r2SCAN gives Ca₃Ge₃S₄Te₂ [P3̄m1, trigonal] a volume of 23.9 Å³/atom.

r2SCAN gives Sb₃Y₂Yb₂ [I2₁3, cubic] a volume of 28.4 Å³/atom.

In the lab, YOF (R-3m) shows a volume of 13.10 Å³/atom (diffraction). r2SCAN predicts that rhombohedral yttrium oxyfluoride [R3̄m, rhombohedral] has a volume of 13.1 Å³/atom.

r2SCAN gives H₆ThY [Pm3̄, cubic] a volume of 9.5 Å³/atom.

r2SCAN predicts that NaLi3Hg2 [P6/mmm] has a volume of 21.6 Å³/atom.

PBEsol predicts that MgPt₂Sn₂ [P4̄m2, tetragonal] has a volume of 23.3 Å³/atom.

r2SCAN+rVV10 gives CuI₄In₃ [I4̄3m, cubic] a volume of 34.1 Å³/atom.

r2SCAN+rVV10 predicts that NaP₂S₆Sb [P2₁, monoclinic] has a volume of 22.7 Å³/atom.